DFT results

AuYSrTe3 (P2_1/m)
functional: r2SCAN+rVV10
volume: 31 A^3/atom

CuMg2IrO6 (P21/c)
functional: r2SCAN meta-GGA
avg. spin mag. moment per Cu (own + induced): 0.57 Bohr magnetons
avg. spin mag. moment per Ir (own + induced): 2.39 Bohr magnetons

MnBiFrCl6 (P312)
functional: r2SCAN+U+rVV10
volume: 35 A^3/atom

Ac2CuCoO6 (C2/m)
functional: r2SCAN+U
theoretical Eg^dir: 0.99 eV
bandgap calculated with spin–orbit coupling (SOC): 0.25 eV

Pt2ScSi (Cmcm)
functional: r2SCAN meta-GGA
imaginary part of the interband dielectric function at 3 eV: 19
imaginary part of the interband dielectric function at 5 eV: 10

CsMgTiI6 (C2)
functional: r2SCAN+U+rVV10
avg. Bader charge (Cs): 0.85 e
avg. Bader charge (Mg): 1.68 e
avg. Bader charge (Ti): 1.66 e
avg. Bader charge (I): -0.70 e

Ta2Ca4O9 (Pbcn)
functional: r2SCAN meta-GGA
CBM effective mass: 4.70 m0

SnZrScC (P6_3mc)
functional: r2SCAN meta-GGA
Zr NQCC (absolute value): 15.4 MHz
highest-frequency Zr NQR line: 4.61 MHz
zz component of the Sn electric-field-gradient tensor in its principal axis system: -34.9 ×10²¹ V/m²
ηQ(Sn): 0.00
zz component of the C electric-field-gradient tensor in its principal axis system: 0.33 ×10²¹ V/m²
ηQ(C): 0.00

C3H8N4O2S (P2_1/c)
functional: r2SCAN+rVV10
volume: 10 A^3/atom
experimental value: volume 10.12 Å³/atom (100 K, diffraction)

BaMgSn3 (I4mm)
functional: r2SCAN meta-GGA
volume-specific absorption cross-section σ_abs/V of a small sphere in H₂O (400–700 nm): 13 μm²/μm³
volume-specific absorption cross-section σ_abs/V of a small sphere in H₂O (700–1350 nm): 5.0 μm²/μm³

Ga2InAg9 (P4/mmm)
functional: r2SCAN meta-GGA
remark: metallic, and in good metals electrons carry most of the heat
K/μ: 4.68
longitudinal wave speed cL: 3.54 km/s
speed of sound (transverse waves): 1.44 km/s
mean acoustic wave velocity: 1.63 km/s
characteristic Debye temperature Θ: 188 K
minimal lattice thermal conductivity (k_min): 0.53 W/m-K

AlLa5Se4 (I4/m)
functional: r2SCAN+rVV10
number of electrons in occupied 5d states per La atom: 2.1
occupied La 5d band centre relative to EF: -2.76 eV
number of electrons in occupied 4f states per La atom: 0.2
occupied La 4f band centre relative to EF: -2.21 eV
number of electrons in occupied 3p states per Al atom: 2.2
occupied Al 3p band centre relative to EF: -0.87 eV